DFT results

Compound  Space group  System  measured  Theory  Remark  Result
Mo3PtS4Te4  R3m  -  -  r²SCAN  -  formation energy from the elements -0.54 eV per atom
vanadium(II) oxide (VO)  P-62m  -  -  LAK  -  net spin moment 0.53 μ_B/atom
Mg3Pd4In2  P-3m1  -  -  MACE-MPA-0 (machine-learned potential)  -  elastic tensor component C44 26.89 GPa; Poisson's ratio (Hill) 0.358; polycrystalline longitudinal elastic wave velocity vl 3.999 km s⁻¹; transverse acoustic velocity vT in polycrystalline form 1.878 km s⁻¹; θD from elastic constants 242.5 K
Au2InGa4  C2/m  -  -  PET-MAD-S 1.6 (machine-learned potential)  without LO-TO splitting  ω_max(Γ) 251 cm⁻¹
LaPdPtGe2  I-4m2  -  -  HSE  -  calculated energy gap 0.00 eV
YGaBr6  Fm-3m  -  -  SevenNet-0 (machine-learned potential)  -  lowest Γ-point phonon frequency excluding acoustic modes (imaginary reported as negative) -26.16 cm⁻¹
C10H12As2O4  P-1  -  -  r²SCAN+D3(BJ)-ATM  -  CBM effective mass 1.71 mₑ
LaGa2  P6/mmm  -  volume = 23.79 Å³/atom (diffraction)  GGA-PBEsol  -  mean atomic volume 23.1 Å³/atom
KYZnCl6  P312  -  -  r²SCANh  -  calculated energy gap 5.79 eV
Ag2MgSiSeTe3  Cm  -  -  r²SCAN  -  formation energy from the elements -0.39 eV per atom
Mn4CdGaC2  P-6m2  -  -  r²SCAN  -  mean atomic volume 12.1 Å³/atom
CaZrSeO6  P312  -  -  MS2  -  calculated energy gap 2.50 eV
La2Bi2In2O  I4/mmm  -  -  HISS  -  calculated energy gap 0.00 eV
TiIr2Ga  I4/mmm  -3% uniaxial strain along [001]  -  r²SCAN  -  lattice constant a 4.119 Å; lattice constant c 6.676 Å; mass per unit volume 14.72 g/cm^3; mean nearest-neighbor separation 2.651 Å; shortest Ti–neighbor distance in the first coordination shell 2.651 Å; largest Ti–ligand distance in the first coordination shell 2.913 Å
AuAlS2  P42/m  -  -  GGA-PBEsol  doubtful: it relaxed to a cell whose proportions differ from the given one's by over 8%; without LO-TO splitting  ω_max(Γ) 495 cm⁻¹
InGa3BAs5  R3m  -  -  HSE03  -  density of states within about 0.2 eV of the Fermi energy 0.023 states/eV per atom
cadmium metagermanate (CdGeO3)  R-3c  -  -  LDA (VWN)  -  CBM effective mass 0.18 mₑ
SnSi2  Fm-3m  -  -  GGA-PBEsol  -  formation energy from the elements 0.69 eV per atom
Ni3Au2AgBi2  Amm2  on the lattice of Ni3Au2AgSn2  -  r²SCAN  -  mean nearest-neighbor separation 2.712 Å; mean distance between the bismuth site and the 12 closest atoms 2.849 Å
KVN2  Fd-3m  -  -  DD-r²SCANH  -  calculated energy gap 1.01 eV
tantalum monoboride (TaB)  Pnma  -  TaB (orthorhombic, Cmcm): density = 14.2 g/cm³ (298 K)  r²SCAN  -  mass per unit volume 14.16 g/cm^3; mean nearest-neighbor separation 2.144 Å; lattice constant a 6.108 Å; unit-cell parameter b 3.166 Å; lattice constant c 4.651 Å; mean distance between the tantalum site and the 7 closest atoms 2.421 Å
MnFe3Ni8  Fmmm  +3% shear deformation between [001] and [010]  -  GGA-PBEsol  -  density of states within about 0.4 eV of the Fermi energy 1.036 states/eV per atom; spin polarization P close to the Fermi level -27.05 %; maximum spin magnetic moment on a single atom 2.859 μ_B; strain-induced change in total energy 4.355 meV per atom; tangential stress 4.344 GPa
TaNb3Co4P4  Pm  +4.5% shear deformation between [100] and [001]  -  r²SCAN  doubtful: the average over energy may be far from the value at the Fermi level itself, and can even change the other way  density of states within about 0.4 eV of the Fermi energy 0.669 states/eV per atom
Zr3NbIn2C2  P3m1  -  -  SevenNet-l3i5 (machine-learned potential)  -  bulk elastic modulus 118 GPa
BaMg6Ag4  P-6m2  +2.25% shear deformation between [11-20] and [0001]  -  mBEEF  -  density of states within about 0.4 eV of the Fermi energy 0.519 states/eV per atom
Ti5MoFe6  Immm  +3.6% strain along [100], no Poisson relaxation  -  GGA-PBEsol  doubtful  strain-induced change in total energy 13.80 meV per atom
Y2SiGe  Amm2  -  -  HSE  -  calculated energy gap 0.00 eV
Sr2MgO2I2  C2/m  -  -  GGA-PBEsol  -  mean atomic volume 24.1 Å³/atom
Cu4Cd3PbBi4  P-43m  -  -  PET-OMAD-S (machine-learned potential)  without LO-TO splitting  ω_max(Γ) 142 cm⁻¹
B2 PdAl  -  (001) in-plane biaxial strain of +1.6%  -  GW (G0W0@PBEsol)  -  density of states within about 0.2 eV of the Fermi energy 0.325 states/eV per atom; avg. Fermi velocity vF 10.13 10⁵ m/s
TiPt2S2Se4  Cm  -  -  optPBE-vdW  -  calculated minimum direct energy gap 0.579 eV
silver disilicate (Ag6Si2O7)  P2/c  under uniaxial strain of +3% in the [010] direction  -  HSE  -  calculated energy gap 1.41 eV